Calculated properties

Crystal, Space group, Case, Theory, Remark, Result, experimental value
CdHgSeTe, No. 156, -, PET-OMAD-S (machine-learned potential), -, min. optical phonon freq. at Γ (imag. as negative) 20.02 1/cm, -
MgLa2BiO6, R-3, at 4 GPa, PBEsol, -, DOS within ~0.2 eV of E_F 0.438 states/eV per atom, -
ClIn₅S₅, No. 11, +0.75% biaxial strain in the (001) plane, PET-MAD-S 1.6 (machine-learned potential), -, average volume per atom 24 Å³ per atom, unstrained ClIn5S5 (P21/m): volume = 23.65 Å³/atom (diffraction)
gamma′-Fe₃NNi, -, -, WC, -, DOS within ~0.2 eV of E_F 1.000 states/eV per atom; near-E_F spin polarization -53.89 %; highest spin magnetic moment among all atomic sites 2.160 Bohr magnetons, -
C₃Ge₂Si₅, No. 156, -, r²SCAN, -, DOS within ~0.2 eV of E_F 0.209 states/eV per atom, -
In2YAlN4, Pm, -, PET-OMat-S (machine-learned potential), without LO-TO splitting, ω_max(Γ) 640 1/cm, -
CsPbI2Br, Pmmm, started as Pmmm, MACE-MPA-0 (machine-learned potential), -, formation energy per atom -1.2 eV/atom, -
ordered Cd₀.₅Zn₀.₅Te, No. 160, +1% biaxial strain in the (0001) plane, LDA, -, average volume per atom 31 Å³ per atom, -